How well do first-principles methods describe CsIO4 (Pnma)?

Density
- calculated, r2SCAN: 4.22 g/cm³
- measured: 4.26 g/cm³

Volume
- calculated, r2SCAN: 21.21 Å³/atom
- measured: 21.20 Å³/atom (diffraction)